Calculated properties

We ran DFT (PBEsol) on ilmenite MgSnO3 and found that its mean linear thermal expansion coefficient at 300 K (full QHA, PBEsol) is 8.3 ppm/K and its PBEsol thermal expansion mode cancellation ratio −α_neg/α_pos at 300 K is 0.0 %.
We ran r2SCAN+rVV10 on HfFeRu4Ge2 [P4/mmm, tetragonal] and found that its crystallographic density D_x is 11.63 g/cm^3, its signed distance to the hull of all other phases (positive above) is 8 meV atom⁻¹, its atomisation energy per atom is 6.28 eV atom⁻¹ and its total density of states (TDOS) at E_F is 0.19 per eV per atom.
When PuCuSn [Pnma, orthorhombic] is calculated with DFT (r2SCAN), the bulk modulus B is 72 GPa.
When C15 YIr2 [Fd-3m] is calculated with DFT (r2SCAN), the shear elastic modulus is 92 GPa and the Young's modulus is 241 GPa.
When CsCu3TiSe4 [P21/m, monoclinic] is calculated with DFT (r2SCAN), the volume is 25.0 Å³/atom.
We ran GW (G0W0@r2SCAN) on γ-PdCl2 (start: r²SCAN) and found that its computed band gap E_g is 2.04 eV.
When ScCo2 [P63/mmc, hexagonal] is calculated with DFT (r2SCAN), the volume is 13.8 Å³/atom. Experiment gives ScCo2 (Fd-3m) a volume of 13.63 Å³/atom (diffraction).
When LaCoSi2 [Cmcm, orthorhombic] is calculated with DFT (r2SCAN) (remark: the magnetic order is undecided), the largest site-resolved magnetic moment is 0.51 μB, the saturation magnetization is 0.00 T, the absolute value of the spin polarization at E_F is 0.0 % and the FM stabilisation energy against the most favourable competing order is -2 meV per magnetic atom.
We ran G0W0 with spin-orbit coupling on BaH2 [P4/nmm] and found that its computed band gap E_g is 4.55 eV.
When FeCoGaSi [F-43m] (double counting: fixed, kelvin: 600) is calculated with PBEsol+DMFT at 600 K with a fixed double counting, paramagnetic, the DMFT spectral gap in the paramagnetic state is 0.0 eV, the effective mass enhancement from dynamical mean-field theory is 1.6, the coefficient of the T-linear electronic heat capacity per formula unit in DMFT is 8.1 mJ/(mol K²), the largest long-time local moment (z component, paramagnetic DMFT) is 0.3 μB and the largest single-axis instantaneous local moment from dynamical mean-field theory is 1.66 μB.
When MgV4O5 [C2/m, monoclinic] is calculated with DFT (r2SCAN), the volume is 9.7 Å³/atom.
We ran r2SCAN+rVV10 on Zr2AsF2 [P-3m1, trigonal] and found that its volume is 15.9 Å³/atom.